Task: estimate the PBE result for SnSi$_{5}$Ge$_{6}$ in Pm (shear strain of +1.8% between the [010] and [100] directions).
Answer: calculated direct band gap 0.296 eV

Measurements on Al0.5In0.5N (alloy, wurtzite, P63mc) find an optical gap of 2.56 eV (film, sputtered on sapphire, degenerate n-type 10^20-10^21 cm-3, Burstein-Moss shifted).
Q: What does GLLB-SC give for InAlN$_{2}$ in P3m1 ([0001] axis strained uniaxially by +1.5%)?
A: The calculated direct band gap is 1.268 eV.

Task: estimate the PBE0@PBE result for Ga$_{2}$AlP$_{3}$ in C222 (ε$_{biax}$ = +1.5% in the (010) plane).
Answer: calculated direct band gap 2.922 eV

Q: What does rSCAN give for rock-salt LaAs in Fm-3m (+1% uniaxial strain along [111]) (remark: doubtful: the gap is so narrow that the bands may be crossed or inverted)?
A: The calculated direct band gap is 0.360 eV.

Task: estimate the PBE result for GaAlN$_{2}$ in P3m1.
Answer: calculated direct band gap 2.696 eV

When SiO2 (P42/mnm) at ambient pressure is measured, the optical gap is 8.75 eV (single crystal, 290 K, optical absorption threshold).
Task: estimate the LDA result for SiO$_{2}$ in Ibam (at p = 8 GPa).
Answer: calculated direct band gap 5.249 eV

Task: estimate the PBE result for CuInAl$_{4}$S$_{8}$ in R3m (-1.5% biaxial strain in (11-20), no Poisson relaxation).
Answer: calculated direct band gap 1.092 eV

Q: What does HSE03 give for Al$_{10}$P$_{8}$SbAs in Pm (fixed Ga$_{10}$P$_{8}$SbAs cell)?
A: The calculated direct band gap is 0.939 eV.

Task: estimate the PBE result for Li$_{2}$ZrMoO$_{6}$ in R3.
Answer: calculated direct band gap 2.720 eV

In experiments on unstrained MgSiP2 (chalcopyrite, I-42d), the band gap is 2.03 eV.
Q: What does PBE give for chalcopyrite MgSiP$_{2}$ in I-42d ([001] axis strained uniaxially by +1.6%)?
A: The calculated direct band gap is 1.475 eV.

Q: What does LDA give for an atomically thin sheet of GaS?
A: The calculated direct band gap is 2.451 eV.

In the lab, ZnCd3O4 (alloy, Fm-3m) shows an optical gap of 2.8 eV.
Q: What does HSE06 give for ZnCd3O4 in P-43m?
A: The calculated direct band gap is 1.196 eV.

Q: What does GLLB-SC give for ordered In0.25Ga0.25Al0.5As0.75Sb0.25 in P2_1, #4 (under 6 GPa)?
A: The calculated direct band gap is 1.694 eV.

Task: estimate the HSE06@PBE result for GeSiO4 in F-43m.
Answer: calculated direct band gap 6.204 eV

Q: What does r2SCAN give for ScTaO$_{4}$ in P-4m2?
A: The calculated direct band gap is 3.370 eV.

Task: estimate the PBE result for InGa$_{2}$N$_{3}$ in P3m1.
Answer: calculated direct band gap 0.480 eV

Task: estimate the HSE06@PBE result for Zn$_{6}$S$_{5}$Se in P3m1 (ε$_{biax}$ = -1.5% in the (0001) plane).
Answer: calculated direct band gap 2.700 eV

Q: What does HSE06@PBE give for Ga$_{3}$AlB$_{2}$N$_{6}$ in Amm2?
A: The calculated direct band gap is 3.308 eV.

In the lab, ZnS (P63mc) shows a band gap of 3.91 eV (2H, 2 K, gap at Gamma).
Task: estimate the r2SCAN result for wurtzite ZnS (wurtzite starting geometry).
Answer: calculated direct band gap 2.891 eV

Q: What does HSE06@PBE give for an atomically thin sheet of BN?
A: The calculated direct band gap is 6.123 eV.

Task: estimate the r2SCAN result for Li$_{3}$InAs$_{2}$Mo$_{2}$O$_{14}$ in P-1.
Answer: calculated direct band gap 3.321 eV

Experiment gives HfSe2 (P-3m1) a smallest direct gap of 2.02 eV (1T, reflectivity).
Q: What does B3PW91 give for CdI2-type HfSe$_{2}$?
A: The calculated direct band gap is 2.619 eV.

Task: estimate the HSE03 result for an atomically thin sheet of Mg$_{2}$SnBr$_{6}$ (in-plane ε$_{xx}$ = ε$_{yy}$ = +0.8%).
Answer: calculated direct band gap 3.807 eV

In the lab, Ba2BiTaO6 (R-3) shows a band gap of 3.2 eV (film, 40 nm, optical absorption).
Q: What does r2SCAN+rVV10 give for rhombohedral double perovskite Ba$_{2}$BiTaO$_{6}$ (ε$_{biax}$ = +2% in the (0001) plane)?
A: The calculated direct band gap is 2.792 eV.

Q: What does HSE06@PBE give for LiSbO$_{2}$ in P4mm ([110] axis strained uniaxially by -0.8%) (remark: doubtful: the step to a band edge, which was taken from another method's bands, may not hold here)?
A: The calculated direct band gap is 2.225 eV.

Q: What does GLLB-SC give for KInTe$_{2}$ in I4/mcm (ε$_{biax}$ = +1.5% in the (110) plane)?
A: The calculated direct band gap is 2.147 eV.

Q: What does r2SCAN give for FePS$_{3}$ in C2/m (ε$_{biax}$ = +2.4% in the (001) plane) (remark: not the ground state)?
A: The calculated direct band gap is 1.040 eV.

When unstrained CdIn2Se4 (P-42m) is measured, the smallest direct gap is 1.72 eV (photocurrent spectral response in a photoelectrochemical cell).
Task: estimate the PBEsol+D3(BJ) result for CdIn2Se4 in I-42m (+2.4% biaxial strain in the (001) plane).
Answer: calculated direct band gap 0.630 eV

Experiment gives Ta2O5 (Amm2) a band gap of 4.0 eV (powder, diffuse reflectance).
Task: estimate the optB88-vdW result for Ta$_{2}$O$_{5}$ in Cmmm.
Answer: calculated direct band gap 2.722 eV

When ZnO (P63mc) is measured, the band gap is 3.3 eV (hexagonal).
Q: What does PW91 give for wurtzite ZnO in P6$_{3}$mc?
A: The calculated direct band gap is 0.940 eV.

Q: What does HSE06 give for diamond-cubic Ge?
A: The calculated direct band gap is 0.601 eV.

Task: estimate the PBEsol result for GaAlAs$_{2}$ in P3m1.
Answer: calculated direct band gap 1.000 eV